{"compound": "Cr2LiF6", "space_group": "Pc", "method": "r2SCAN+U", "volumetric mass density [g/cm³]": 3.67, "energy above the lowest-energy combination of other phases [meV atom⁻¹]": 3}
{"compound": "Cd2Au2Sr", "space_group": "I4/mmm", "method": "DFT-r2SCAN", "atomic volume [Å³ per atom]": 24.3}
{"compound": "LiZnPS4", "space_group": "P-421m", "method": "r2SCAN+rVV10", "atomic volume [Å³ per atom]": 20.8, "experiment": "LiZnPS4 (I-4): volume = 20.96 Å³/atom (diffraction)"}
{"compound": "Co2FeP6", "space_group": "P2_1/c", "method": "DFT-r2SCAN", "atomic volume [Å³ per atom]": 12.8}
{"compound": "BaPb2F6", "space_group": "P-3m1", "method": "DD-r2SCANH with spin-orbit coupling", "calculated band-gap energy [eV]": 7.51}
{"compound": "antiperovskite Sc3InN", "space_group": "Pm-3m", "method": "DFT-PBE", "B_0 [GPa]": 106}
{"compound": "PtCo2Nb", "space_group": "I-4m2", "method": "DFT-r2SCAN", "formation energy per atom [eV/atom]": -0.31}
{"compound": "Tm2Ca3S5", "space_group": "R-3m", "method": "DFT-PBE", "volumetric mass density [g/cm³]": 4.74, "energy above the lowest-energy combination of other phases [meV atom⁻¹]": 10, "Fermi-level density of states [per eV per atom]": 0.26}